First-principles data

- ZrTi7N8 in C2/m, +0.5% biaxial strain in the (001) plane: vdW-DF-C09 density of states within about 0.4 eV of the Fermi energy 0.395 states/eV per atom
- ZnSe, +3.6% biaxial (001) strain at constant perpendicular cell length: GW (G0W0 from PBEsol) computed electronic band gap 1.86 eV; vs observed: unstrained ZnSe (cubic, F-43m): band gap = 2.67 eV (300 K)
- AgCu5Cl6 in P3m1: LDA V/N 18.5 Å^3/atom
- monoclinic SnGe in Cm, monoclinic, +1% isotropic strain within the (001) plane: PBE unit cell dimension a 6.236 angstrom, lattice parameter b 5.672 angstrom, cell length c 10.97 angstrom, mass density 6.549 g cm⁻³, ⟨d<sub>NN</sub>⟩ 2.776 angstrom, minimum distance from Ge to its nearest neighbors 2.689 angstrom
- L10 PtNi: WC density of states within about 0.2 eV of the Fermi energy 1.973 states/eV per atom
- Nb: LDA mass density 9.071 g cm⁻³, ⟨d<sub>NN</sub>⟩ 2.806 angstrom, unit cell dimension a 3.240 angstrom, mean bond length between the Nb site and its 8 nearest neighbours 2.806 angstrom; vs observed: density = 8.57 g/cm³ (cubic, 298 K), a = 3.3 Å (293 K, X-ray diffraction)
- cubic AgBr in Fm-3m, cubic: PBE V/N 25.3 Å^3/atom; vs observed: volume = 24.07 Å³/atom (diffraction)
- monoclinic Hf<sub>3</sub>ZrS<sub>6</sub>Se<sub>2</sub> in Pm, monoclinic: LDA (remark: doubtful: the gap is so narrow that the bands may be inverted) m<sub>e</sub>* 0.39 m_e
- fluorite-type CoSi2 in Fm-3m: optB88-vdW (remark: without LO-TO splitting) highest-frequency Γ mode without LO–TO splitting 314 cm-1
- 1T-HfSe2 in P-3m1, -1% uniaxial strain along [11-20]: PET-OMat-S+D3(BJ) (machine-learned potential) (remark: without LO-TO splitting) highest-frequency Γ mode without LO–TO splitting 222 cm-1
- trigonal SnGe<sub>2</sub> in P3m1, trigonal: PBEsol unit cell dimension a 4.209 angstrom, cell length c 20.88 angstrom, mass density 5.475 g cm⁻³, ⟨d<sub>NN</sub>⟩ 2.539 angstrom
- hexagonal MgZn<sub>4</sub>O<sub>5</sub> in P6<sub>3</sub>mc, hexagonal: PBEsol computed direct band gap 1.000 eV; vs observed: Mg0.2Zn0.8O (wurtzite, P63mc): band gap = 3.58 eV (film, 300 K, UV-Vis transmittance and reflectance)
- orthorhombic TiTeSe<sub>4</sub> in Cmmm, orthorhombic, under 1.5 GPa pressure: PET-OMat-S (machine-learned potential) V/N 26.2 Å^3/atom
- Sc2GaAlO6 in R3: HSEsol computed direct band gap 6.148 eV
- monoclinic SrCaCd<sub>4</sub>Bi<sub>4</sub> in P2/m, monoclinic: PBE+D3(BJ) (remark: doubtful: the average over energy may be far from the value at the Fermi level itself, and can even change the other way) density of states within about 0.2 eV of the Fermi energy 0.050 states/eV per atom
- trigonal CaCd<sub>2</sub>As<sub>2</sub> in P-3m1, trigonal, -1.5% biaxial (0001) strain at constant perpendicular cell length: PBE (remark: doubtful: the gap is so narrow that the bands may be inverted) hole effective mass m<sub>h</sub>* harmonically averaged over directions 0.071 m_e
- orthorhombic In<sub>2</sub>Al<sub>2</sub>P<sub>3</sub>As in Pmm2, orthorhombic: HSE06@PBE computed electronic band gap 1.93 eV
- tetragonal MoFe<sub>2</sub>Al in I4/mmm, tetragonal, -4.5% biaxial (001) strain at constant perpendicular cell length: EAM (force field) (remark: doubtful) strain energy 63.63 meV per atom, mean in-plane stress σ<sub>∥</sub> (positive = tensile) -18.55 GPa
- GaSe, two-dimensional structure: PBEsol mean 2D Young's modulus 71.20 N/m
- orthorhombic KLaCrO<sub>3</sub> in Imm2, orthorhombic, at the lattice parameters of KYCrO<sub>3</sub>: r2SCAN magnetization M 0.58 μ_B/atom
- monoclinic Ge<sub>5</sub>Si<sub>7</sub> in Cm, monoclinic: GFN1-xTB (tight binding) VRH shear modulus G 40.93 GPa, Young's modulus (Voigt–Reuss–Hill average) 104.6 GPa, VRH Poisson's ratio 0.278, empirical-model Hv 6.180 GPa, longitudinal sound velocity v<sub>l</sub> (polycrystalline) 6.280 km s⁻¹
- half-Heusler MgAuSn: SCAN E<sub>f</sub> -0.65 eV/atom
- Ga3P2Sb in P3m1: SevenNet-0 (machine-learned potential) V/N 23.3 Å^3/atom
- tetragonal KBiAlTaO<sub>6</sub> in P4mm, tetragonal: MACE-MPA-0 (machine-learned potential) (remark: without LO-TO splitting) highest-frequency Γ mode without LO–TO splitting 752 cm-1
- tetragonal NaCuO<sub>2</sub> in P4/mmm, tetragonal: PBE+D3 (remark: doubtful: it includes the strain energy of another functional's geometry) E<sub>f</sub> -0.77 eV/atom
- tetragonal SrCeNiO<sub>4</sub> in I4mm, tetragonal: PBE maximum local spin moment 0.584 μB
- TiBr4 in C2/c: PBE hole effective mass m<sub>h</sub>* harmonically averaged over directions 0.959 m_e
- Fe in I4/mmm, +2% biaxial strain in the (001) plane: PBE density of states within about 0.4 eV of the Fermi energy 1.424 states/eV per atom, maximum local spin moment 1.584 μB, strain energy 12.02 meV per atom, mean in-plane stress σ<sub>∥</sub> (positive = tensile) 8.823 GPa; vs observed: unstrained Fe (γ, Fm-3m): ordered moment = 0.7 μB (for Fe, neutron diffraction)
- Zn3Sb2P4 in P-43m: MACE-MPA-0 (machine-learned potential) E<sub>f</sub> 0.14 eV/atom
- monoclinic Sn<sub>2</sub>CO<sub>6</sub> in C2, monoclinic: r2SCAN m<sub>e</sub>* 0.34 m_e
- tetragonal GaSc<sub>3</sub>N<sub>4</sub> in I4/mmm, tetragonal: LAK (remark: doubtful: it includes the strain energy of another functional's geometry) E<sub>f</sub> -1.56 eV/atom
- monoclinic MnSnTa<sub>2</sub>O<sub>8</sub> in C2/m, monoclinic, alternating spin-up and spin-down (110) planes: vdW-DF-cx magnetization M 0.00 μ_B/atom